DFT results

trigonal Te (+2.4% uniaxial deformation along [0001]) was studied in PBE+D3(BJ) (remark: without LO-TO splitting), where its maximum zone-center phonon frequency (no LO-TO splitting) equals 124 1/cm. When unstrained Te (trigonal, P3121) is measured, the highest zone-centre phonon is 140 cm⁻¹ (300 K, Raman scattering).

CuPt-ordered In2PAs (-0.5% uniaxial deformation along [0001]) was studied in DFT-LDA (remark: without LO-TO splitting), where its maximum zone-center phonon frequency (no LO-TO splitting) equals 313 1/cm.

CuAu-ordered GaAlAs2 [P-4m2] was studied in DFT-LDA (remark: without LO-TO splitting), where its maximum zone-center phonon frequency (no LO-TO splitting) equals 374 1/cm.

Within GGA-PBEsol, tetragonal AlGa2P2As [I-4m2] (remark: without LO-TO splitting) is found to have a maximum zone-center phonon frequency (no LO-TO splitting) of 430 1/cm.

Within GGA-PBE, rhombohedral LiAlSe2 [R3m] (remark: without LO-TO splitting) is found to have a maximum zone-center phonon frequency (no LO-TO splitting) of 454 1/cm.

Co2Cu [I4/mmm] was studied in SevenNet-0 (machine-learned potential) (remark: without LO-TO splitting), where its maximum zone-center phonon frequency (no LO-TO splitting) equals 273 1/cm.

Within GGA-PBE, tetragonal Rb3Na2Br5 [I4/mmm] (fixed K3Na2Br5 cell) (remark: without LO-TO splitting) is found to have a maximum zone-center phonon frequency (no LO-TO splitting) of 162 1/cm.

Within r²SCAN, orthorhombic In3AlN4 [Cmmm] (remark: without LO-TO splitting) is found to have a maximum zone-center phonon frequency (no LO-TO splitting) of 631 1/cm.

rock-salt TiN [Fm-3m] (+1% biaxial strain in the (001) plane) was studied in GGA-PBEsol (remark: without LO-TO splitting), where its maximum zone-center phonon frequency (no LO-TO splitting) equals 544 1/cm.

Within SevenNet-l3i5 (machine-learned potential), Heusler VMn2Al [Fm-3m] (remark: without LO-TO splitting) is found to have a maximum zone-center phonon frequency (no LO-TO splitting) of 366 1/cm.

Within r²SCAN, tetragonal ScNbC2 [P4/mmm] (remark: without LO-TO splitting) is found to have a maximum zone-center phonon frequency (no LO-TO splitting) of 623 1/cm.

La2ScYO6 [P21/c] was studied in MACE-MPA-0 (machine-learned potential) (remark: without LO-TO splitting), where its maximum zone-center phonon frequency (no LO-TO splitting) equals 599 1/cm.